According to MACE-MPA-0 (machine-learned potential), IrNi3Si8 (space group R-3m) has a shear modulus (Hill average) of 42.19 GPa, a Young's modulus (Hill average) of 116.6 GPa, an elastic constant C11 of 207.2 GPa, an elastic constant C12 of 132.6 GPa, an elastic constant C13 of 138.1 GPa and an elastic constant C33 of 253.7 GPa.

At the DFT-LDA level, Sn3Si (space group P-4m2) shows a shear modulus (Hill average) of 33.45 GPa, a Young's modulus (Hill average) of 83.17 GPa, an elastic constant C11 of 102.6 GPa, an elastic constant C12 of 22.20 GPa, an elastic constant C13 of 37.36 GPa and an elastic constant C33 of 87.28 GPa.

According to DFT (PBE), orthorhombic CaMgAsI (space group Pmm2) has a shear modulus (Hill average) of 4.52 GPa, a Young's modulus (Hill average) of 12.75 GPa, a Poisson's ratio (Hill average) of 0.410, a longitudinal speed of sound in a polycrystal of 3.165 km/s and a transverse speed of sound in a polycrystal of 1.235 km/s.

At the PBE+D3 level, zinc-blende ZnSe shows a shear modulus (Hill average) of 28.11 GPa, a Young's modulus (Hill average) of 73.55 GPa, an elastic constant C11 of 86.82 GPa, an elastic constant C12 of 52.57 GPa and an elastic constant C44 of 39.17 GPa. Experiment gives ZnSe (F-43m) a shear modulus of 28.5 GPa (polycrystal), a Young's modulus of 70.97 GPa, a C11 of 81 GPa (cubic ZnS structure), a C12 of 50.6 GPa (295 K, ultrasonic pulse echo) and a C44 of 44.1 GPa (298 K).

At the MACE-MPA-0 (machine-learned potential) level, rhombohedral ordered Mg$_{0.2}$Cd$_{0.8}$O (space group R3m) shows a shear modulus (Hill average) of 20.73 GPa, a Young's modulus (Hill average) of 57.83 GPa, an elastic constant C11 of 120.4 GPa, an elastic constant C12 of 67.92 GPa, an elastic constant C13 of 73.61 GPa and an elastic constant C33 of 165.7 GPa.

At the PET-OMat-S (machine-learned potential) level, orthorhombic PtPd$_5$Si$_3$ (space group Amm2) shows a shear modulus (Hill average) of 53.53 GPa, a Young's modulus (Hill average) of 145.9 GPa, a Poisson's ratio (Hill average) of 0.363, a longitudinal speed of sound in a polycrystal of 4.916 km/s, a transverse speed of sound in a polycrystal of 2.279 km/s and an elastic Debye temperature of 313.2 K.

At the DFT (PBEsol) level, trigonal Te (space group P3121) (remark: doubtful) shows a shear modulus (Hill average) of 28.71 GPa, a Young's modulus (Hill average) of 72.10 GPa, an elastic constant C11 of 73.87 GPa, an elastic constant C12 of 20.18 GPa, an elastic constant C13 of 44.45 GPa and an elastic constant C33 of 97.26 GPa. Experimentally, it has a shear modulus of 16 GPa (trigonal), a Young's modulus of 41 GPa, a C11 of 32.6 GPa (at room temperature, on a single crystal), a C12 of 9 GPa (single crystal, 293 K, ultrasonic), a C13 of 25 GPa (trigonal, adiabatic) and a C33 of 72.2 GPa (single crystal, 295 K, sound velocity).

According to DFT (PBE), monoclinic In$_6$AlN$_7$ (space group C2/m) has a shear modulus (Hill average) of 97.14 GPa, a Young's modulus (Hill average) of 243.4 GPa, a Poisson's ratio (Hill average) of 0.253, a longitudinal speed of sound in a polycrystal of 6.149 km/s, a transverse speed of sound in a polycrystal of 3.537 km/s and an elastic Debye temperature of 504.8 K.

At the MACE-MPA-0 (machine-learned potential) level, orthorhombic WVO$_4$ (space group Cmmm) (remark: doubtful: it relaxed to a cell whose proportions differ from the given one's by over 8%) shows a shear modulus (Hill average) of 75.20 GPa, a Young's modulus (Hill average) of 198.8 GPa, a Poisson's ratio (Hill average) of 0.322, a longitudinal speed of sound in a polycrystal of 6.324 km/s, a transverse speed of sound in a polycrystal of 3.241 km/s and an elastic Debye temperature of 478.1 K.

At the MACE-MPA-0 (machine-learned potential) level, SrPdO2 (space group P4/mmm) shows a shear modulus (Hill average) of 47.84 GPa, a Young's modulus (Hill average) of 123.1 GPa, an elastic constant C11 of 231.9 GPa, an elastic constant C12 of 118.7 GPa, an elastic constant C13 of 43.77 GPa and an elastic constant C33 of 100.5 GPa.

At the SevenNet-l3i5 (machine-learned potential) level, orthorhombic FeBiCl (space group Pmn2$_1$) shows a shear modulus (Hill average) of 13.43 GPa and a Young's modulus (Hill average) of 36.41 GPa.

According to SevenNet-0 (machine-learned potential), orthorhombic BiNbO$_4$ (space group Cmmm) has a shear modulus (Hill average) of 52.67 GPa and a Young's modulus (Hill average) of 141.7 GPa.

According to DFT (PBEsol), trigonal ordered HgS$_{0.5}$Te$_{0.5}$ (space group P3m1) (remark: doubtful) has a shear modulus (Hill average) of 12.87 GPa, a Young's modulus (Hill average) of 35.40 GPa, an elastic constant C11 of 64.68 GPa, an elastic constant C12 of 40.08 GPa, an elastic constant C13 of 34.19 GPa and an elastic constant C33 of 82.34 GPa.

At the PET-OMat-S (machine-learned potential) level, rhombohedral CoAg$_2$Cu (space group R3m) shows a shear modulus (Hill average) of 36.21 GPa, a Young's modulus (Hill average) of 98.43 GPa, an elastic constant C11 of 188.1 GPa, an elastic constant C12 of 99.43 GPa, an elastic constant C13 of 74.28 GPa and an elastic constant C33 of 179.6 GPa.

At the PET-OMAD-S (machine-learned potential) level, tetragonal ordered BeSe$_{0.25}$Te$_{0.75}$ (space group P$\bar{4}$m2) shows a shear modulus (Hill average) of 41.73 GPa, a Young's modulus (Hill average) of 102.5 GPa, an elastic constant C11 of 125.4 GPa, an elastic constant C12 of 21.63 GPa, an elastic constant C13 of 42.63 GPa and an elastic constant C33 of 101.7 GPa.

According to MACE-MPA-0 (machine-learned potential), MgZnO2 (space group Pmn21) has a shear modulus (Hill average) of 33.59 GPa and a Young's modulus (Hill average) of 91.28 GPa.

According to PET-OMAD-S (machine-learned potential), orthorhombic TiW$_6$ (space group Fmmm) has a shear modulus (Hill average) of 96.61 GPa, a Young's modulus (Hill average) of 257.6 GPa, a Poisson's ratio (Hill average) of 0.333, a longitudinal speed of sound in a polycrystal of 4.711 km/s, a transverse speed of sound in a polycrystal of 2.357 km/s and an elastic Debye temperature of 314.4 K.

According to PBE+D3(BJ), trigonal ZrSSe (space group P3m1) has a shear modulus (Hill average) of 26.88 GPa, a Young's modulus (Hill average) of 65.24 GPa, an elastic constant C11 of 123.5 GPa, an elastic constant C12 of 25.27 GPa and an elastic constant C13 of 9.47 GPa.

At the Stillinger-Weber (force field) level, rhombohedral Hg$_2$Zn$_3$S$_3$Se$_2$ (space group R3m) shows a shear modulus (Hill average) of 25.53 GPa, a Young's modulus (Hill average) of 68.78 GPa, an elastic constant C11 of 112.1 GPa, an elastic constant C12 of 57.23 GPa, an elastic constant C13 of 54.95 GPa and an elastic constant C33 of 115.3 GPa.

At the PET-OMat-S+D3(BJ) (machine-learned potential) level, α-cristobalite SiO$_2$ shows a shear modulus (Hill average) of 31.33 GPa, a Young's modulus (Hill average) of 57.83 GPa, an elastic constant C11 of 41.81 GPa, an elastic constant C12 of 22.39 GPa, an elastic constant C13 of -4.42 GPa and an elastic constant C33 of 43.40 GPa. Measurements on SiO2 (P41212) find a shear modulus of 39.1 GPa (low cristobalite), a Young's modulus of 65 GPa (low cristobalite, 296 K), a C11 of 59.4 GPa (Brillouin scattering), a C12 of 3.8 GPa (single crystal, Brillouin scattering), a C13 of -4.4 GPa (single crystal, Brillouin scattering) and a C33 of 42.4 GPa (Brillouin scattering).

At the PET-OMat-S (machine-learned potential) level, tetragonal Fe$_2$PtNi$_5$ (space group P4/mmm) shows a shear modulus (Hill average) of 93.93 GPa, a Young's modulus (Hill average) of 225.2 GPa, an elastic constant C11 of 203.9 GPa, an elastic constant C12 of 83.13 GPa, an elastic constant C13 of 86.92 GPa and an elastic constant C33 of 198.6 GPa.

At the GFN1-xTB (tight binding) level, tetragonal ordered InP$_{0.8}$As$_{0.2}$ (space group I$\bar{4}$) shows a shear modulus (Hill average) of 22.35 GPa, a Young's modulus (Hill average) of 60.11 GPa, an elastic constant C11 of 89.38 GPa, an elastic constant C12 of 49.44 GPa, an elastic constant C13 of 54.49 GPa and an elastic constant C33 of 85.16 GPa.

At the PET-OMat-S (machine-learned potential) level, Fe2OSe (space group Cmmm) shows a shear modulus (Hill average) of 43.83 GPa, a Young's modulus (Hill average) of 108.4 GPa, a Poisson's ratio (Hill average) of 0.236, a longitudinal speed of sound in a polycrystal of 4.833 km/s, a transverse speed of sound in a polycrystal of 2.840 km/s and an elastic Debye temperature of 373.6 K.

At the EAM (force field) level, orthorhombic Ti$_2$CuAl (space group Pmmm) (remark: doubtful: it relaxed to a cell whose proportions differ from the given one's by over 8%) shows a shear modulus (Hill average) of 33.41 GPa, a Young's modulus (Hill average) of 90.35 GPa, a Poisson's ratio (Hill average) of 0.352, a longitudinal speed of sound in a polycrystal of 5.510 km/s, a transverse speed of sound in a polycrystal of 2.634 km/s and an elastic Debye temperature of 349.6 K.

At the MACE-MPA-0 (machine-learned potential) level, Ti2CaEuO6 (space group P4/mmm) shows a shear modulus (Hill average) of 102.4 GPa, a Young's modulus (Hill average) of 258.2 GPa, an elastic constant C11 of 329.1 GPa, an elastic constant C12 of 106.6 GPa, an elastic constant C13 of 106.1 GPa and an elastic constant C33 of 325.3 GPa.

At the PET-MAD-S 1.6 (machine-learned potential) level, Sn7C3Ge4 (space group R3m) shows a shear modulus (Hill average) of 33.97 GPa, a Young's modulus (Hill average) of 87.15 GPa, an elastic constant C11 of 111.6 GPa, an elastic constant C12 of 36.36 GPa, an elastic constant C13 of 41.02 GPa and an elastic constant C33 of 147.4 GPa.

According to SevenNet-0 (machine-learned potential), cubic Fe$_{13}$Sn$_3$ (space group Pm$\bar{3}$m) has a shear modulus (Hill average) of 18.73 GPa, a Young's modulus (Hill average) of 53.25 GPa, an elastic constant C11 of 118.8 GPa, an elastic constant C12 of 111.2 GPa, an elastic constant C44 of 45.84 GPa and a Poisson's ratio (Hill average) of 0.422.

According to PET-MAD-S 1.6 (machine-learned potential), SbO2 (space group Fm-3m) has a shear modulus (Hill average) of 87.33 GPa, a Young's modulus (Hill average) of 228.4 GPa, an elastic constant C11 of 394.7 GPa, an elastic constant C12 of 99.77 GPa, an elastic constant C44 of 60.61 GPa and a Poisson's ratio (Hill average) of 0.308.

At the MACE-MPA-0 (machine-learned potential) level, monoclinic Ag$_2$ZnO$_2$ (space group P2$_1$/c) shows a shear modulus (Hill average) of 11.21 GPa, a Young's modulus (Hill average) of 32.02 GPa, a Poisson's ratio (Hill average) of 0.428, a longitudinal speed of sound in a polycrystal of 3.590 km/s, a transverse speed of sound in a polycrystal of 1.274 km/s and an elastic Debye temperature of 174.5 K.

At the SevenNet-l3i5 (machine-learned potential) level, BaPI (space group Cc) shows a shear modulus (Hill average) of 8.55 GPa and a Young's modulus (Hill average) of 23.16 GPa.

At the DFT (PBEsol) level, orthorhombic ordered CdSe$_{0.75}$Te$_{0.25}$ (space group Pmm2) (lattice fixed to that of Hg$_4$Se$_3$Te) shows a shear modulus (Hill average) of 15.49 GPa, a Young's modulus (Hill average) of 41.59 GPa, a Poisson's ratio (Hill average) of 0.343, a longitudinal speed of sound in a polycrystal of 3.409 km/s and a transverse speed of sound in a polycrystal of 1.668 km/s.

At the PET-OMAD-S (machine-learned potential) level, tetragonal ordered In$_{0.5}$Ga$_{0.5}$Se (space group P4/mmm) shows a shear modulus (Hill average) of 19.77 GPa, a Young's modulus (Hill average) of 53.41 GPa, an elastic constant C11 of 85.47 GPa, an elastic constant C12 of 49.09 GPa, an elastic constant C13 of 44.04 GPa and an elastic constant C33 of 92.34 GPa.